Simulation summary

According to DFT (r2SCAN), neutral In$_\text{Ag}$ in tetragonal AgInGa$_2$ (P4/mmm) (32-site supercell, all Δμ = 0 relative to the elemental phases) has a formation enthalpy of 0.1 eV. According to BEEF-vdW, cubic AgS$_2$ (001) (Pa$\bar{3}$) (15.3 Å thick film) (remark: doubtful: it includes the strain energy of another functional's geometry) has a surface energy σ of 0.3 J m-2. According to r²SCAN+rVV10, Hg$_\text{Al}$ (site 3 of 3) in orthorhombic Sc$_2$InAl$_3$N$_6$ (Pmm2) (on 1 of 12 sublattice sites) has a net spin magnetic moment per cell of 1 Bohr magnetons and a largest single-site spin moment (m$_{max}$) of 0.176 Bohr magnetons. In experiments on IrP2 (P21/c), the optical gap is 1.1 eV (298 K). At the r²SCANh level, monoclinic IrP$_2$ (P2$_1$/c) shows a calculated largest energy gap near the Fermi level of 1.225 eV and a calculated E$_{LUMO}$ − E$_{HOMO}$ of 1.225 eV. As measured, undoped Y2O3 (bixbyite, Ia-3) has a band gap of 5.5 eV. At the r²SCAN+D3(BJ)-ATM level, As$_\text{O}$ in C-type Y$_2$O$_3$ (on 1 of 24 sublattice sites) (remark: doubtful) shows a calculated largest energy gap near the Fermi level of 1.559 eV. At the r²SCAN+rVV10 level, Fe substituting for Si (site 1 of 3) in orthorhombic BaSi2 (Pnma) (1 in 32) shows a substitution energy E$_{sub}$ of 2.7 eV. According to hybrid DFT (HSE06), monoclinic Cd$_2$Zn$_3$S$_2$Se$_3$ (Cm) has a calculated VBM–CBM gap of 1.8 eV. At the MACE-MPA-0 (machine-learned potential) level, tetragonal Hf$_2$TiO$_6$ (P4$_2$/mnm) shows a cell volume per atom of 12 Å3/atom.